## 15R-SiC [R3m], biaxially strained by -1% in the (0001) plane
AM05 results
hole effective mass (harmonic mean over directions): 0.728 m0
measured: unstrained SiC (α, hexagonal, P63mc): hole mass = 1 m_e

## Li2Ga [P-62m]
DFT-r2SCAN results
formation energy: -0.3 eV per atom
measured: Li2Ga (Cmcm): formation enthalpy = -73.8 kJ/mol (by direct reaction calorimetry)

## trigonal silver cadmium indium sulfide (Ag₂CdIn₂S₅) [P3m1]
optB88-vdW results
calculated band-gap energy: 0.0 eV

## trigonal ordered ZnS₀.₅Se₀.₅ [P3m1], biaxially strained by +1% in the (0001) plane
DFT-r2SCAN results
E_strain: 1.869 meV/atom
mean in-plane stress (negative in compression): 1.368 GPa

## orthorhombic Fe₂RhNi₅ intermetallic [Pmmm]
SevenNet-0 (machine-learned potential) results
formation energy: 0.0 eV per atom

## orthorhombic gallium aluminum phosphide (Ga₂AlP₃) [Imm2], strained +2.25% in shear between [001] and [100]
DFT-PBE results
lowest q = 0 optical phonon frequency ν_opt (minus sign if imaginary): 101.1 1/cm
⟨ε∞⟩: 9.716

## face-centered cubic Cu
DFT-PBEsol results
elastic tensor component C44: 104.0 GPa
measured: C44 = 75.4 GPa (at room temperature, by averaging published measurements, on single crystals)

## tetragonal HfO₂, under 12 GPa pressure
DFT (LDA) results
remark: without LO-TO splitting
maximum zone-center phonon frequency (no LO-TO splitting): 731 1/cm
measured: HfO2 (P21/c) at ambient pressure: highest zone-centre phonon = 773 cm⁻¹ (Raman scattering)

## TlGa3AlP5 [R3m]
DFT-r2SCAN results
formation energy: -0.4 eV per atom

## trigonal CaPb₂PSb [P3m1], lattice parameters set to CaCd₂PSb values
DFT-PBEsol results
avg. NN distance rNN: 2.862 angstrom
mean first-shell distance ⟨R⟩ for the Pb site: 2.912 angstrom

## In2GaAlO6 [R3], +1% biaxial strain in the (11-20) plane
DFT-PBEsol results
mean atomic volume: 11 Å³/atom

## trigonal InCu₂ intermetallic [P3̄m1], lattice parameters set to AgCu₂ values
DFT-PBEsol results
DOS near EF (about ±0.2 eV): 0.295 states/eV per atom

## cubic tungsten oxide (WO₃) [Pm3̄m]
DFT-PBE results
cell length a: 3.834 angstrom
ρ: 6.830 g/cm³
avg. NN distance rNN: 1.917 angstrom
smallest first-neighbour distance of tungsten: 1.917 angstrom
maximum distance from W to its first-shell neighbors: 1.917 angstrom
measured: a = 3.772 Å (powder); WO3 (monoclinic, P21/c): density = 7.2 g/cm³

## monoclinic Zn₂SiGeP₄ [Pc]
DFT-r2SCAN results
P-site bond length averaged over the 4 nearest neighbours: 2.328 angstrom

## tetragonal Al₄PAs₂Sb [I4̄2m]
DFT-PBEsol results
ρ: 3.596 g/cm³
avg. NN distance rNN: 2.435 angstrom
cell length a: 5.753 angstrom
c lattice constant: 11.45 angstrom
Al-site bond length averaged over the 4 nearest neighbours: 2.491 angstrom

## RuO4 [P-43n]
HSE06@PBE results
calculated band-gap energy: 3.7 eV

## orthorhombic titanium platinum silicide (TiPtSi₂) [Pmn2₁]
DFT-PBE results
remark: doubtful: it includes the strain energy of another functional's geometry
formation energy: -0.5 eV per atom

## rutile GeO2 [P42/mnm], started as Pnnm
DFT-PBEsol results
ΔE relative to Pbcn: -24.46 meV/atom

## hexagonal molybdenum nitride (MoN) [P6₃/mmc]
vdW-DF2 results
mean atomic volume: 11 Å³/atom
measured: MoN (P63mc): volume = 10.01 Å³/atom (diffraction)

## rock-salt CuI
PBE+D2 results
average Fermi velocity: 4.002 10⁵ m/s
ΔE relative to P3̄m1: 175.4 meV/atom

## monoclinic In₂Al₂N₃As [Cm], -2.4% [010] uniaxial strain
LAK results
calculated band-gap energy: 0.0 eV

## orthorhombic Na₂ZnSi₂O₆ [Fdd2], +0.75% [010] uniaxial strain
DFT-PBE results
E_strain: 0.142 meV/atom
σ (uniaxial, tension positive): 0.558 GPa

## tetragonal Zn₃SSe₂ [I4̄m2]
DFT-PBE results
mean atomic volume: 22 Å³/atom

## tetragonal thorium platinum germanide (ThPt₂Ge₂) [P4/nmm], biaxially strained by +1% in the (001) plane
DFT-PBEsol results
DOS near EF (about ±0.2 eV): 0.400 states/eV per atom
mean in-plane stress (negative in compression): 1.562 GPa

## 1T-SnSe₂
PET-OMat-S+D3(BJ) (machine-learned potential) results
isotropic shear modulus μ (Hill approximation): 17.40 GPa
polycrystalline Young's modulus (Hill): 44.87 GPa
elastic tensor component C11: 107.9 GPa
elastic tensor component C12: 34.27 GPa
elastic tensor component C13: 18.57 GPa
elastic tensor component C33: 29.91 GPa

## titanium selenide (TiSe₂), isolated sheet, biaxial strain ε∥ = +1%
DFT-PBE results
avg. NN distance rNN: 2.572 angstrom
separation of the outermost nuclei along the surface normal: 3.071 angstrom
smallest first-neighbour distance of titanium: 2.572 angstrom
maximum distance from Ti to its first-shell neighbors: 2.572 angstrom

## cubic cesium nickel fluoride (Cs₂NiF₆) [Fm3̄m]
DFT-PBE results
formation energy: -2.2 eV per atom

## B2 CoAl
DFT-r2SCAN results
DOS near EF (about ±0.2 eV): 0.379 states/eV per atom
average Fermi velocity: 3.442 10⁵ m/s
isotropic shear modulus μ (Hill approximation): 118.4 GPa
polycrystalline Young's modulus (Hill): 295.6 GPa
elastic tensor component C11: 295.2 GPa
elastic tensor component C12: 146.4 GPa
measured: Young's modulus = 294 GPa (B2)

## L12 Fe₃Ga, FM
DFT-r2SCAN results
calculated band-gap energy: 0.0 eV

## monoclinic In₃PAsSb [Cm]
DFT-PBEsol results
remark: doubtful: it includes the strain energy of another functional's geometry
formation energy: -0.1 eV per atom

## NbRu3O8 [R-3]
MACE-MPA-0 (machine-learned potential) results
mean atomic volume: 10 Å³/atom

## monoclinic barium copper arsenide (Ba₃Cu₂As₄) [C2/m]
PET-OMat-S (machine-learned potential) results
remark: without LO-TO splitting
maximum zone-center phonon frequency (no LO-TO splitting): 229 1/cm